DFT results

1. K$_2$O$_4$SiSr (I$\bar{4}$2m): SCAN average volume per atom 17 A^3/atom
2. Al$_2$F$_7$K (Cmmm): SevenNet-0+D3(BJ) (machine-learned potential) average volume per atom 11 A^3/atom
3. ordered Mg$_{0.75}$Cd$_{0.25}$Te (P$\bar{4}$3m), uniaxially strained by -1.5% along [111]: OFR2 average volume per atom 33 A^3/atom
4. Al$_3$In$_3$P$_2$Sb$_4$ (P3m1), at p = 6 GPa: PET-OMAD-S (machine-learned potential) average volume per atom 26 A^3/atom
5. L10 PtV, -2% equibiaxial strain in (001): r2SCAN average volume per atom 14 A^3/atom; vs measured: unstrained PtV (P4/mmm): volume = 14.08 Å³/atom (diffraction)
6. TiTaW6 (Amm2): r2SCAN average volume per atom 16 A^3/atom
7. GaRhSr (P4/nmm): MACE-MPA-0 (machine-learned potential) average volume per atom 25 A^3/atom
8. Ag$_2$HgS$_3$SeSn (Cm): HSE06 average volume per atom 26 A^3/atom
9. Al$_4$As$_3$GaN$_2$ (R3m), +0.75% equibiaxial strain in (0001): LDA average volume per atom 17 A^3/atom
10. Ag3AuSe2 (R32): LDA average volume per atom 21 A^3/atom; vs measured: Ag3AuSe2 (I4132): volume = 20.52 Å³/atom (diffraction)
11. C$_3$Mo$_2$Nb$_3$Ta (P3m1): r2SCAN+rVV10+SOC average volume per atom 13 A^3/atom
12. Al$_3$As$_4$In$_3$N$_2$ (P3m1): MACE-MPA-0 (machine-learned potential) average volume per atom 22 A^3/atom
13. YAlCO (P63mc): WC average volume per atom 13 A^3/atom
14. Bi$_3$SbSe$_2$Te$_4$ (R3m), uniaxially strained by -0.75% along [1$\bar{1}$00]: HSE06+D3(BJ) average volume per atom 30 A^3/atom
15. Al$_3$W (P4/mmm): r2SCAN average volume per atom 16 A^3/atom
16. Mo$_3$Nb$_4$Ta$_2$W$_3$ (Cm): PBEsol average volume per atom 16 A^3/atom